Simulation summary

Ba2RuZnO6 [Fm-3m] by r2SCAN meta-GGA (remark: not the ground state) => total magnetic moment per atom 0.20 μB/atom
Pb3CdSeTe3 [Cm] by HSE06 hybrid DFT => calculated min. direct gap 1.275 eV
C2Cl16Si6 [P-1], at 1.5 GPa by rVV10 => lowest optical phonon frequency at Γ (imaginary shown as negative) 34.48 cm-1
MnNi5Ga2 [I4/mmm] by DFT (PBEsol) (remark: not the ground state) => formation energy from the elements -0.23 eV atom⁻¹
Sc2PSe [Pmmn] by DFT (PBEsol) (remark: without LO-TO splitting) => highest-frequency Γ mode without LO–TO splitting 356 cm-1
GaAl6P4As3 [R3m] by HSE06 hybrid DFT => calculated min. direct gap 2.533 eV
MgInCl5 [Immm] by DFT (PBEsol) => lowest optical phonon frequency at Γ (imaginary shown as negative) -97.40 cm-1
Ir2RhCo4Ni [P4/mmm] by HSE06 hybrid DFT => electronic density of states near the Fermi level (within about 0.2 eV) 0.527 states/eV per atom, spin polarization near E_F -49.86 %, maximum site-projected spin moment 2.263 μ_B
In2SnF4 [I4/mmm] by DFT-LDA => formation energy from the elements -2.02 eV atom⁻¹
CeOBiS2 [P4/nmm] by rev-vdW-DF2 => electronic density of states near the Fermi level (within about 0.2 eV) 1.704 states/eV per atom, spin polarization near E_F 84.33 %, maximum site-projected spin moment 0.688 μ_B
MgLuNi2P2 [P-3m1], on the lattice of MgLaNi2P2 by DFT (PBEsol) => calculated energy gap 0.00 eV
Cd5Zn2Se7 [R3m], +1.5% biaxial strain in the (0001) plane by r2SCAN meta-GGA => V/N 27.6 A^3/atom
LaLiTiO4 [P4/nmm], at 9 GPa by r2SCAN meta-GGA => V/N 11.9 A^3/atom [lab value: LaLiTiO4 (P4/nmm) at ambient pressure: volume 12.28 Å³/atom (diffraction)]
C4H4N2O3 [P-1], at 3 GPa by r²SCAN+D4 => conduction-band effective mass 1.82 m₀
FrAgSnCl2F4 [C2], +1.6% biaxial strain in the (001) plane, other dimensions held by r2SCAN meta-GGA (remark: doubtful) => direction-averaged hole mass m_h (harmonic mean) 6.627 m₀
orthorhombic TiNiSi, -1% uniaxial strain along [100] by r2SCAN meta-GGA => V/N 12.9 A^3/atom [lab value: unstrained TiNiSi (Pnma): volume 13.19 Å³/atom (diffraction)]
WRuCu [I4mm] by DFT (PBEsol) => electronic density of states near the Fermi level (within about 0.2 eV) 0.937 states/eV per atom, average Fermi velocity 2.167 10⁵ m/s
TaNbC2 [C2/m] by DFT-LDA => formation energy from the elements -0.71 eV atom⁻¹
LiCaBN2 [I-4m2] by DFT (PBEsol) => bulk modulus B 64 GPa
U4Te3O4 [I4/mmm], +4.5% uniaxial strain along [001], other dimensions held by r2SCAN meta-GGA => maximum site-projected spin moment 2.541 μ_B
C10HgMn2O10 [P-1] by rVV10 => V/N 15.3 A^3/atom [lab value: volume 16.19 Å³/atom (diffraction)]
YAgSi [P-62m] by DFT (PBEsol) => electronic density of states near the Fermi level (within about 0.2 eV) 0.163 states/eV per atom
W2CoAg4Cu [P4/mmm], on the lattice of W2CoPt4Cu by TM => electronic density of states near the Fermi level (within about 0.2 eV) 0.953 states/eV per atom, spin polarization near E_F -29.41 %, maximum site-projected spin moment 1.941 μ_B
La3LuSc2O9 [P3m1], -1% biaxial strain in the (0001) plane by HSE06 hybrid DFT => calculated energy gap 4.50 eV